Formula & Symmetry & experiment & Theory & Result \\
\hline
gamma-TiAl & - & TiAl (tetragonal P4/mmm): a = 2.831, c = 4.067 Å (phase in multiphase Ta-doped Ti-Al alloy, XRD Rietveld refinement) & HSE06 & lattice constant a 2.813 Å; lattice constant c 4.115 Å \\
Si₂ON₂ & Cmc2₁ & a = 8.872, b = 5.492, c = 4.849 Å (diffraction, on the paper's own axes) & RPBE & lattice constant a 9.011 Å; lattice constant b 5.579 Å; lattice constant c 4.925 Å \\
alpha-quartz GeO2 & P3121 & a = 4.987, c = 5.652 Å (alpha-quartz type, 300 K, diffraction) & r2SCAN & lattice constant a 4.994 Å; lattice constant c 5.689 Å \\
Co2Si & Pnma & a = 4.906, b = 3.729, c = 7.09 Å (powder, Guinier X-ray diffraction, on the paper's own axes) & r2SCANh & lattice constant a 4.828 Å; lattice constant b 3.761 Å; lattice constant c 7.012 Å \\